DFT results

compound & symmetry & method & volume per atom [Å³/atom] & measured \\
\hline
LiCl & P63mc & PBE & 20.9 & LiCl (Fm-3m): volume = 17.00 Å³/atom (diffraction) \\